Calculated properties

Mo3 Ta1 W1 (I4mm, #107) | SevenNet-0 (machine-learned potential) (remark: without LO-TO splitting) | highest zone-center phonon frequency: 174 cm-1
MgGa2Se4 (magnesium gallium selenide) (P-42m, #111) | HSE06 | computed band gap: 2.22 eV; vs experiment: MgGa2Se4 (defect chalcopyrite-like, tetragonal, I-4): band gap 2.96 eV (powder, 300 K, UV-Vis-NIR diffuse reflectance)